Calculated properties

We ran HSE06 hybrid DFT on SnTl2Se3 (P-1, triclinic) and found that its calculated smallest direct gap is 1.341 eV. Measurements on SnTl2Se3 (Pnma) find a band gap of 1.3 eV. When ordered TiSe2.5S0.5 (Pm, monoclinic) is calculated with HSEsol, the calculated smallest direct gap is 0.752 eV. When ordered MgSe0.125Te0.875 (Fmm2, orthorhombic) (-0.75% equibiaxial strain in (100)) is calculated with DFT (PBEsol), the calculated smallest direct gap is 2.243 eV. When Zn3Mg3Se4Te2 (P3m1, trigonal) (cell parameters taken from Mg3Cd3Se4Te2) is calculated with HSE06 hybrid DFT, the calculated smallest direct gap is 1.451 eV and the hole mass (harmonic mean over directions) is 0.451 m_e. We ran HSEsol on ZnHgSeTe (R3m, rhombohedral) and found that its calculated smallest direct gap is 0.532 eV. We ran LC-ωPBE on PbSe (P63mc, hexagonal) and found that its calculated smallest direct gap is 3.935 eV. Measurements on PbSe (rocksalt, Fm-3m) find a smallest direct gap of 0.29 eV (300 K, direct). We ran r2SCAN+D3(BJ) on C4H21NO6 (P21/m, monoclinic) (at 1 GPa) and found that its calculated smallest direct gap is 5.325 eV. We ran r2SCAN meta-GGA on AlGa6PSb6 (Imm2, orthorhombic) (-3% equibiaxial strain in (001)) and found that its calculated smallest direct gap is 0.732 eV. We ran HSE12s on V2MgO4 (Cmcm, orthorhombic) (spin-paired calculation) (remark: doubtful) and found that its calculated smallest direct gap is 1.244 eV. We ran TASK on N (P63/mmc, hexagonal) (-2% equibiaxial strain in (0001)) and found that its calculated smallest direct gap is 8.414 eV. As measured, N2 (Pa-3) has an optical gap of 8.5 eV (film, 6 K, VUV absorption). We ran evGW@r2SCAN on ordered Ge0.75Si0.25C (P-6m2, hexagonal) (+2% axial strain in the [11-20] direction) and found that its calculated smallest direct gap is 2.171 eV. When Ga4InLiSe8 (P-42m, tetragonal) is calculated with HSE06 hybrid DFT, the calculated smallest direct gap is 1.905 eV. When Bi2LaO4Cl (P4/mmm, tetragonal) (-0.5% equibiaxial strain in (001)) is calculated with HISS, the calculated smallest direct gap is 3.288 eV, the hole mass (harmonic mean over directions) is 0.879 m_e and the median energy of the optical transitions is 8.083 eV. Experiment gives unstrained Bi2LaO4Cl (P21/c) a band gap of 2.79 eV (powder, optical absorption edge). When pyrochlore Sc2Si2O7 (Fd-3m) (+6.75% shear strain between [001] and [110]) is calculated with HSE03, the calculated smallest direct gap is 5.364 eV. We ran r2SCAN meta-GGA on TaSb2PO10 (Fmmm) (at 8 GPa) and found that its calculated smallest direct gap is 2.930 eV. We ran RS-DDH on LiO2I (P42/ncm) and found that its calculated smallest direct gap is 2.289 eV.